Within MACE-MPA-0 (machine-learned potential), ordered In0.5Ga1.5O3 (R-3) (R-3 configuration, 12% heteroatomic pairs) is found to have an E_form of -1.90 eV/atom.

FeCo2 (C2/m) (under uniaxial strain of +1.5% in the [001] direction) was studied in PBEsol, where its unit-cell edge length a equals 10.72 Å, its b equals 2.474 Å, its c equals 5.000 Å, its density equals 8.959 g/cm^3, its mean nearest-neighbor separation equals 2.444 Å and its shortest center-to-vertex distance in the Co coordination polyhedron equals 2.433 Å.

monoclinic KO3Cl (P2_1/m) was studied in HSE06@PBE, where its computed direct band gap equals 7.201 eV. When it is measured, the band gap is 8.0 eV (reflection and photoemission yield spectra).

RhCu (Pmma) (under uniaxial strain of -1.2% in the [010] direction) was studied in MACE-MPA-0 (machine-learned potential), where its E_strain equals 0.994 meV per atom and its uniaxial tensile stress (negative in compression) equals -2.071 GPa.

Within revTPSS, BeSiAs2 (R3m) is found to have an E_form of -0.15 eV/atom.

Within r2SCAN, Ag2PdSn (Pm) (-1.5% (100) biaxial strain) is found to have an electronic density of states near the Fermi level (within about 0.2 eV) of 0.328 states/eV per atom, an E_strain of 3.572 meV per atom and a mean in-plane stress (negative in compression) of -1.690 GPa.

Within r2SCAN, Ge2Si (C2/m) is found to have a V/N of 21.9 Å^3/atom.

Within MACE-MPA-0 (machine-learned potential), AuCuNiSn (Pmn2_1) is found to have an E_form of -0.06 eV/atom.

Within PBEsol, HfWO5 (Amm2) is found to have a density of 7.480 g/cm^3, a mean nearest-neighbor separation of 1.908 Å, a unit-cell edge length a of 3.841 Å, a b of 3.844 Å, a c of 13.30 Å and an average Hf-site bond length (5 nearest neighbors) of 2.026 Å.

K2Hg2AsSb (P-6m2) was studied in LDA, where its computed band gap Eg equals 0.00 eV.

ZnGeO2 (P4/nmm) was studied in vdW-DF-C09, where its electronic density of states near the Fermi level (within about 0.2 eV) equals 0.150 states/eV per atom.

Within PBE+U, Ba4SrV5O15 (P1) is found to have an E_form of -2.89 eV/atom.

Within PBE+D3(BJ), Ag4C2N3F3 (P-62m) (remark: doubtful) is found to have a c of 8.203 Å.

Within PBE+U, Sr3CoAlO6 (R-3c) is found to have a largest local magnetic moment (spin contribution) of 0.000 Bohr magnetons.

Within r2SCAN, GdNaInHg (P4/nmm) is found to have a total magnetic moment per atom of 1.84 Bohr magnetons per atom.

Sr2SnPbO6 (Pmm2) was studied in PBEsol, where its E_form equals -1.99 eV/atom.

zinc telluride (P6_3/mmc) was studied in PBE (remark: doubtful), where its V/N equals 24.1 Å^3/atom. In experiments on ZnTe (F-43m), the volume is 28.22 Å³/atom (diffraction).

Within LDA, HfNbTi2Si4 (Pmmm) (at 4 GPa) is found to have an electronic density of states near the Fermi level (within about 0.2 eV) of 0.556 states/eV per atom.

CdZnSe2 (P3m1) (+0.5% biaxial strain in the (0001) plane) was studied in PET-MAD-S 1.6 (machine-learned potential), where its E_strain equals 0.350 meV per atom and its mean in-plane stress (negative in compression) equals 0.445 GPa.

Within EAM (force field), CoNi4Al5 (P4/mmm) (-1% uniaxial strain along [100]) is found to have a V/N of 11.4 Å^3/atom.

copper antimony disulphide (Pnma) (uniaxial strain ∥ [001]: +1%, transverse dimensions constant) was studied in PBEsol, where its mean nearest-neighbor separation equals 2.324 Å, its shortest center-to-vertex distance in the Cu coordination polyhedron equals 2.262 Å and its first-shell Cu bond distance (max.) equals 2.292 Å.

Y2InVO7 (Cm) was studied in PBEsol, where its density equals 4.489 g/cm^3, its mean nearest-neighbor separation equals 1.907 Å, its unit-cell edge length a equals 6.927 Å, its b equals 9.405 Å, its c equals 5.297 Å and its conventional unit cell angle β equals 102.4 deg.

Within PET-OMAD-S (machine-learned potential), bromargyrite (silver monobromide) (input structure in space group P21/m) is found to have a bulk modulus of 51 GPa. When it is measured, the bulk modulus is 40.6 GPa.

Within r2SCAN, Ag2CO3 (C2/m) (at 2.5 GPa) is found to have a computed band gap Eg of 0.68 eV. When Ag2CO3 (monoclinic, P21/m) at ambient pressure is measured, the band gap is 2.5 eV.